Simulation summary

According to r2SCAN, Cd₃ZnSTe₃ (space group R3m, no. 160) ((112̄0) biaxial strain, ε = -3%) has a lowest zone-center optical phonon frequency (negative if imaginary) of 22.30 1/cm.

At the PBEsol level, Lu2CrO6 (space group I-42m) shows a lowest zone-center optical phonon frequency (negative if imaginary) of 73.69 1/cm.

At the HISS level, Pb2SeTe (space group P4/nmm) (+2.4% biaxial strain in the (001) plane, other dimensions held) shows a lowest zone-center optical phonon frequency (negative if imaginary) of -64.72 1/cm.

According to PBEsol, CuAl2-type AgIn₂ ((001) biaxial strain, ε = -1%) has a lowest zone-center optical phonon frequency (negative if imaginary) of 52.56 1/cm.

At the HSE06 level, V5Al (space group Cmmm) (at 5 GPa) shows a lowest zone-center optical phonon frequency (negative if imaginary) of 165.0 1/cm.

According to PET-MAD-S 1.6 (machine-learned potential), In₃GaAs₃Sb (space group Pm, no. 6) has a lowest zone-center optical phonon frequency (negative if imaginary) of 38.04 1/cm.

At the r2SCAN+D3(BJ)-ATM level, β-Ge3N4 (space group P63/m) (at 10 GPa) shows a lowest zone-center optical phonon frequency (negative if imaginary) of 110.4 1/cm, an ε∞ (isotropic average) of 4.611, an orientationally averaged refractive index in the long-wavelength limit of 2.147 and a birefringence (ne − no) of 0.034. When Ge3N4 (Fd-3m) at ambient pressure is measured, the refractive index is 2.4 (Brillouin scattering combined with laser ultrasonics).

At the PBEsol level, Ni₂In₃ (space group P3̄m1, no. 164) (under uniaxial strain of +0.8% in the [112̄0] direction) shows a lowest zone-center optical phonon frequency (negative if imaginary) of 110.2 1/cm.

According to rev-vdW-DF2, In₄SbBi₃ (space group P4̄3m, no. 215) has a lowest zone-center optical phonon frequency (negative if imaginary) of 19.16 1/cm.

At the r2SCAN level, Ti2Bi (space group I4/mmm) shows a lowest zone-center optical phonon frequency (negative if imaginary) of 72.60 1/cm.

According to LDA, WMnFeAl (space group F4̄3m, no. 216) has a lowest zone-center optical phonon frequency (negative if imaginary) of 189.1 1/cm.

According to PET-OMat-S (machine-learned potential), Mg₄PdSn (space group I422, no. 97) (cell parameters taken from Mg₄PdAl) has a lowest zone-center optical phonon frequency (negative if imaginary) of 63.27 1/cm.